DFT results

Calculations on lead iodide (PbI$_2$) (#186) with HSE06@PBE yield a calculated band gap of 2.80 eV. When it is measured, the band gap is 2.54 eV (4-layer polytype, 1.5 K).

With vdW-DF, we obtain for a neutral Ge-on-Si antisite defect (next to 5 Si and 5 W) in Ge$_2$Si$_4$W$_3$ (#42) (27 atoms/cell) an electronic DOS in a window of about ±0.4 eV centered on the Fermi energy of 0.185 states/eV per atom.

With PBE, we obtain for a neutral Mg-on-Zn antisite defect (site 4 of 4) in magnesium zinc oxide (Mg$_3$Zn$_4$O$_7$) (#160) (42 atoms/cell) an average outward movement of the atoms coordinating the defect site of -0.019 angstrom and a maximum atomic displacement in the host lattice of 0.025 angstrom.

With HSE06@PBE, we obtain for a 2D slab of MoSSe (#186) (2 layers thick) (remark: doubtful) an electron affinity χ of 4.64 eV.

With PBE, we obtain for a neutral Si vacancy (site 2 of 2) in HfZrSi2O8 (I-4) (24-atom cell) a calculated maximum bandgap in the neighbourhood of the Fermi energy of 3.765 eV and a calculated gap between the highest occupied and lowest unoccupied levels of 0.472 eV.

With PBEsol, we obtain for CGe$_2$Si$_4$Sn (#156) an E$_f$ of 0.41 eV/atom.

Calculations on a 2D slab of Hf$_2$S$_5$Se$_3$Sn$_2$ (#8) (1 layer thick) with PBE+D3(BJ) (remark: doubtful) yield an ionization potential of 6.29 eV.

With PBE, we obtain for the (11-20) Cd$_2$SeTe surface (#156) (film thickness 9.1 Å) an ionization potential of 5.59 eV.

With PBE, we obtain for the (11-20) surface plane of cadmium zinc oxide (CdZnO$_2$) (#156) (film thickness 3.4 Å) a surface formation energy of 0.56 J m⁻².

With PBEsol, we obtain for C substituting for B in B$_2$Mo$_5$Si (#69) (1-in-8 replacement) an electronic DOS in a window of about ±0.4 eV centered on the Fermi energy of 0.621 states/eV per atom.

Calculations on hafnium zirconium oxide (HfZrO$_4$) (#7) with MACE-MPA-0 (machine-learned potential) yield an average volume per atom of 11.5 Å³ per atom.

With r2SCAN, we obtain for the (0 1 0) O$_2$Si surface (#33) (film thickness 14.2 Å) an ionization potential of 8.26 eV. Experimentally, O2Si (amorphous) has an ionisation energy of 9.4 eV.